Computed values

| compound | symmetry | case | method | remark | result | measured |
|---|---|---|---|---|---|---|
| rhombohedral ordered In0.8Al0.2P0.6As0.4 | No. 160 | - | DFT (PBE) | - | harmonic average of the effective mass of holes over crystal directions 0.143 m0 | - |
| trigonal Li2MnO2 | No. 164 | N_O defect, dopant: N, 8.33% | DFT (PBEsol) | - | M_tot per cell 29 Bohr magnetons | - |
| CdZn5 | P-6m2 | neutral Cd vacancy, 24-atom cell, Cd-rich | DFT (r2SCAN) | - | defect formation energy -0.2 eV | - |
| cubic YHfFe4 | No. 216 | V_Fe[0] defect, calculated in a cell of 24 atoms | DFT (PBEsol) | - | electronic DOS in a window of about ±0.4 eV centered on the Fermi energy 0.992 states/eV per atom; DOS spin polarization near E_F -14.23 %; M_tot per cell 21.31 Bohr magnetons; maximum atom-resolved spin moment 1.761 Bohr magnetons | - |
| orthorhombic Ta2WTiSi4 | No. 25 | Sc_Ta defect (next to 6 Si, 2 Ta and 4 W), substitution level 1/8 | PET-OMat-S (machine-learned potential) | - | substitution energy E_sub -0.2 eV | - |
| monoclinic MgCd2S2Se | No. 8 | V_Mg[0] defect, (11-20) biaxial strain ε = -2.4% (indexed on the ordered crystal's axes), 24 atoms per cell | PBE+D3 | doubtful: the moment doesn't fit the electron count, so bands are partly filled on this k-mesh | M_tot per cell 1.324 Bohr magnetons; maximum atom-resolved spin moment 0.295 Bohr magnetons | - |
| rhombohedral NaBiSSe | No. 160 | - | r²SCAN+D4 | - | theoretical band gap 1.7 eV | - |
| α-GeTe | No. 160 | (11-20) slab, 12.7 Å thick layer | DFT (r2SCAN) | - | electron affinity χ 4.1 eV | GeTe (R3m): electron affinity 4.2 eV (2e+20 carriers per cm³, from Al-Al2O3-GeTe junction, tunnelling) |
| monoclinic NiFe | No. 12 | (001) slab, 17.0 Å thick layer | vdW-DF-C09 | - | electron work function 3.9 eV | - |
| monoclinic Y2GeI2 | No. 12 | - | DFT-LDA | - | mean atomic volume 30 Å³ per atom | - |
| Hg2SeTe | Pmc21 | - | DFT (PBEsol) | - | mean atomic volume 32 Å³ per atom | - |
| hexagonal ordered W0.5Mo0.5OS | No. 187 | Al_Mo defect, (0001) biaxial strain ε_∥ = -1% (ordered-cell indexing), 1 of 4 sublattice sites | DFT-LDA | doubtful | electronic DOS in a window of about ±0.4 eV centered on the Fermi energy 0.283 states/eV per atom | - |
| tetragonal Th2Cu | No. 140 | - | DFT (PBEsol) | - | mean atomic volume 24 Å³ per atom | volume 26.00 Å³/atom (diffraction) |
| CsH2PO4 | P21/m | - | r²SCAN+D3(BJ) | - | theoretical band gap 6.0 eV | - |
| BaTlSiH | P3m1 | - | GLLB-SC | - | theoretical direct band gap 0.219 eV | - |
| Rb2NiF6 | Fm-3m | (110) surface, 8.9 Å film | DFT (PBE) | - | VBM depth below vacuum 7.8 eV | - |